Simulation summary

1. intermetallic Fe$_4$Pt$_3$Ni$_9$ (Cmmm), neutral vacancy on the Fe sublattice (next to 8 Ni and 4 Pt), 32-atom cell, μ$_i$ = μ$_i$(pure element): r2SCAN+rVV10 (remark: doubtful: it includes the strain energy of another functional's geometry) defect formation enthalpy ΔH$_f$ 1.7 eV
2. Ba2TlPCl2 (P-6m2): PBEsol (remark: doubtful) directionally averaged hole effective mass (harmonic mean) 6.468 m_0
3. TaWSi$_4$ (tantalum tungsten silicide) (C2/m), neutral B interstitial defect, 36-atom cell, μ$_i$ = μ$_i$(pure element): r2SCAN defect formation enthalpy ΔH$_f$ 0.7 eV
4. Ga$_3$PAs$_2$ (C2), (100) slab, film thickness 5.9 Å: MS0 theoretical direct band gap 0.484 eV
5. NbMo$_3$S$_2$Se$_6$ (Cm), neutral Se-on-Mo antisite defect (site 1 of 3), 24-atom cell, μ$_i$ = μ$_i$(pure element): rev-vdW-DF2 defect formation enthalpy ΔH$_f$ 5.0 eV
6. cubic SrTiO$_3$ (Pm$\bar{3}$m), Ti-site Lu, 1 in every 8 substituted: r2SCAN length of lattice vector a 3.952 Å, doped-site bond distance d$_{avg}$, averaged over the 6 nearest neighbours 2.090 Å, lattice volume change on a per-atom basis 3.493 %
7. CrGeO$_4$ (I4$_1$md), (110) slab, film thickness 8.8 Å: CHGNet 0.3.0 (machine-learned potential) surface energy per unit area 0.7 J m-2
8. Li$_2$O (lithium oxide) (P4$_2$/mnm), (110) slab, film thickness 9.1 Å: r2SCAN theoretical electronic band gap 2.5 eV; vs expt.: bulk Li2O (Fm-3m): optical gap = 6.6 eV (optical absorption)
9. Ti$_2$Te$_3$ (titanium telluride) (C2/m), (001) slab, film thickness 17.3 Å: MS-B86bl (remark: doubtful: it includes the strain energy of another functional's geometry) surface energy per unit area 0.3 J m-2
10. Cs4Au3Ag (Pmm2), neutral Cs vacancy (next to 7 Au), 32-atom cell: AM05 theoretical HOMO-LUMO gap 0.000 eV
11. GaAl2N3 (C2/m), (100) surface, 6.2 Å film: r2SCAN surface energy per unit area 1.3 J m-2
12. CrGa$_2$AlO$_6$ (chromium gallium aluminum oxide) (R3), neutral vacancy on the Ga sublattice (site 2 of 2), 40-atom cell, μ$_i$ = μ$_i$(pure element): MS0 (remark: doubtful: it includes the strain energy of another functional's geometry) defect formation enthalpy ΔH$_f$ 6.0 eV